Formula	Symmetry	Case	measured	Theory	Result
BaS3 (barium trisulfide)	P21212, #18	-	BaS3 (P-421m): band gap 2.51 eV (nanostructure, diffuse reflectance)	HSE06	calculated widest gap near the Fermi level 2.086 eV; calculated gap between filled and empty levels 2.086 eV
tetragonal BaO2	I4/mmm	(100) surface, 3.8 Å film	-	HSE12	ionization energy 5.25 eV